| compound | space group | lab value | method | remark | volume [Å³ per atom] |
|---|---|---|---|---|---|
| Si2GeC | P-4m2 | - | PBEsol | - | 15.0 |
| In₄As₃Sb | Pmm2, orthorhombic | - | PET-MAD-S 1.6 (machine-learned potential) | - | 29.9 |
| Al₃As₂Sb | I4̄m2, tetragonal | - | PET-OMat-S (machine-learned potential) | - | 25.7 |
| hexagonal PrH₃O₃ | - | - | MACE-MPA-0 (machine-learned potential) | - | 10.1 |
| alpha-quartz SiO₂ | - | volume = 12.54 Å³/atom (diffraction) | rigid-ion Morse (force field) | - | 12.7 |
| SiGe₃ | P4̄m2, tetragonal | - | GFN1-xTB (tight binding) | - | 23.7 |
| Ta2W3Mo | Cmm2 | - | PET-OMat-S (machine-learned potential) | - | 16.7 |
| B20 NiSi | P213 | NiSi (Pnma): volume = 12.09 Å³/atom (diffraction) | PBEsol | - | 11.2 |
| WO₃ | P4/nmm, tetragonal | volume = 13.83 Å³/atom (diffraction) | SevenNet-0 (machine-learned potential) | - | 14.4 |
| hcp Rh | - | Rh (Fm-3m): volume = 13.75 Å³/atom (diffraction) | PBEsol | - | 13.5 |
| ZrTi₃B₈ | P6/mmm, hexagonal | - | r2SCAN | - | 9.0 |
| zinc-blende CdSe | F-43m | CdSe (P63mc): volume = 28.05 Å³/atom (diffraction) | r2SCAN | - | 28.8 |
| dhcp Au | - | Au (Fm-3m): volume = 16.88 Å³/atom (293 K, diffraction) | PBE | - | 18.0 |
| AuPt | P4/mmm, tetragonal | - | EAM (force field) | doubtful: it relaxed to a cell whose proportions differ from the given one's by over 8% | 17.0 |
| Al₃PAs₂ | Cm, monoclinic | - | r2SCAN | - | 22.0 |
| YPbPSe | P4/mmm, tetragonal | - | PBE | - | 26.0 |